Simulation summary

According to PET-MAD-S 1.6+D3(BJ) (machine-learned potential), C₈H₁₂ (C2/c) (remark: without LO-TO splitting) has a top optical phonon of 3199 cm⁻¹.

At the MACE-MPA-0 (machine-learned potential) level, Cu7 V1 (Fm3̄m) (remark: without LO-TO splitting) shows a top optical phonon of 248 cm⁻¹.

According to SevenNet-l3i5 (machine-learned potential), Hf1 Lu2 Mg1 O6 (R3) (remark: without LO-TO splitting) has a top optical phonon of 641 cm⁻¹.

According to DFT (PBEsol), SrPdPt2O6 (Cmmm) (remark: without LO-TO splitting) has a top optical phonon of 665 cm⁻¹.

According to MACE-MPA-0 (machine-learned potential), Ba3 Bi2 N7 (I4/mmm) (remark: without LO-TO splitting) has a top optical phonon of 452 cm⁻¹.

At the DFT (PBEsol) level, Ba1 Br6 Te1 (C2/m) (remark: without LO-TO splitting) shows a top optical phonon of 186 cm⁻¹.

At the DFT (PBEsol) level, MgZrCuRh (P-42m) (remark: without LO-TO splitting) shows a top optical phonon of 296 cm⁻¹.

According to rVV10, Hf1 Nb2 S8 Ta1 (C2/m) (remark: without LO-TO splitting) has a top optical phonon of 364 cm⁻¹.

At the SevenNet-l3i5 (machine-learned potential) level, Ca1 Cl6 Rh1 (R3̄) (remark: without LO-TO splitting) shows a top optical phonon of 308 cm⁻¹.

According to DFT (PBEsol), ordered Hf₀.₅Ti₀.₅NiGe₂ (P4mm) (remark: without LO-TO splitting) has a top optical phonon of 274 cm⁻¹.

According to MACE-MPA-0 (machine-learned potential), O2 Sb1 Ti3 (P3̄m1) (remark: without LO-TO splitting) has a top optical phonon of 354 cm⁻¹.

At the DFT (PBEsol) level, Ag2PtF6 (P-3m1) (remark: without LO-TO splitting) shows a top optical phonon of 558 cm⁻¹.

According to HSE06 hybrid DFT, Ba1 O6 Pb1 Ru1 Sr1 (F4̄3m) (remark: not the ground state; without LO-TO splitting) has a top optical phonon of 676 cm⁻¹.

At the r2SCAN meta-GGA level, C2 Hf1 Mo3 N2 (R3̄m) (remark: without LO-TO splitting) shows a top optical phonon of 683 cm⁻¹.

According to PET-MAD-S 1.6 (machine-learned potential), Cs3RbBr4 (Im-3m) (remark: without LO-TO splitting) has a top optical phonon of 91 cm⁻¹.

At the SevenNet-l3i5 (machine-learned potential) level, Ag1 Bi1 O1 Se1 (P4/nmm) (remark: without LO-TO splitting) shows a top optical phonon of 404 cm⁻¹.

At the PET-OMat-S (machine-learned potential) level, Al5 Lu4 Sc1 (P4/mmm) (remark: without LO-TO splitting) shows a top optical phonon of 264 cm⁻¹.

According to PET-OMat-S (machine-learned potential), Co1 Fe3 Mn3 Pt1 (P4mm) (remark: without LO-TO splitting) has a top optical phonon of 270 cm⁻¹.

At the PET-OMat-S (machine-learned potential) level, Au5 Rh3 (I4̄m2) (remark: without LO-TO splitting) shows a top optical phonon of 176 cm⁻¹.

At the PET-MAD-S 1.6 (machine-learned potential) level, Al1 Ga2 N2 P1 (Imm2) (remark: without LO-TO splitting) shows a top optical phonon of 664 cm⁻¹.

According to MACE-MPA-0 (machine-learned potential), Pt3Mg7 (Im-3m) (remark: without LO-TO splitting) has a top optical phonon of 297 cm⁻¹.

According to HSE06 hybrid DFT, Pd2Cu3In2 (C2/m) (remark: without LO-TO splitting) has a top optical phonon of 193 cm⁻¹.

According to r2SCAN meta-GGA, O9 P2 Pt4 (Pnma) (remark: without LO-TO splitting) has a top optical phonon of 1184 cm⁻¹.

At the r2SCAN+D3(BJ) level, C₂H₃AuClN (P2₁/m) (at 0.5 GPa) (remark: without LO-TO splitting) shows a top optical phonon of 3120 cm⁻¹.

At the DFT (PBEsol) level, tetragonal CaTiO₃ perovskite (remark: without LO-TO splitting) shows a top optical phonon of 827 cm⁻¹.

At the PET-MAD-S 1.6+D3(BJ) (machine-learned potential) level, Cl1 F6 Na1 (R3̄) (remark: without LO-TO splitting) shows a top optical phonon of 570 cm⁻¹.

According to PET-OMAD-S (machine-learned potential), Ag5 Sn3 (C2/m) (remark: without LO-TO splitting) has a top optical phonon of 157 cm⁻¹.

According to DFT (PBEsol), Nb10 W1 (C2/m) (remark: without LO-TO splitting) has a top optical phonon of 222 cm⁻¹.

At the PET-OMat-S+D3(BJ) (machine-learned potential) level, BiGaCl6 (R-3) (remark: without LO-TO splitting) shows a top optical phonon of 298 cm⁻¹.

At the SevenNet-l3i5 (machine-learned potential) level, ordered BaSn₀.₅Ge₀.₅O₃ (P4/mmm) (remark: without LO-TO splitting) shows a top optical phonon of 639 cm⁻¹.

According to DFT (PBEsol), dolomite (CaMgC₂O₆) (remark: without LO-TO splitting) has a top optical phonon of 1438 cm⁻¹. Experimentally, CaMgC2O6 (R-3) has a highest zone-centre phonon of 1441 cm⁻¹ (295 K, Raman).

At the DFT (PBEsol) level, Cu2 Rh2 Ta1 W1 (Imm2) (remark: without LO-TO splitting) shows a top optical phonon of 399 cm⁻¹.